Q: What does PBEsol give for 2H-tungsten(IV) selenide?
A: The highest zone-center phonon frequency with LO-TO splitting is 306 cm-1.

Q: What does optB88-vdW give for cubic perovskite rubidium cobalt trifluoride (remark: the highest polar mode's)?
A: The zone-centre transverse optical phonon frequency is 367 cm-1.

Q: What does r²SCANh give for pyrochlore ytterbium dititanate?
A: The magnetization M is 0.18 μB per atom.

Task: estimate the B3LYP result for vacancy-ordered double perovskite cesium hexaiodotellurate(IV).
Answer: a 12.393 Å
Experimentally, Cs2TeI6 (Fm-3m) has a = 11.691 Å (single crystal, 293 K, single-crystal X-ray diffraction).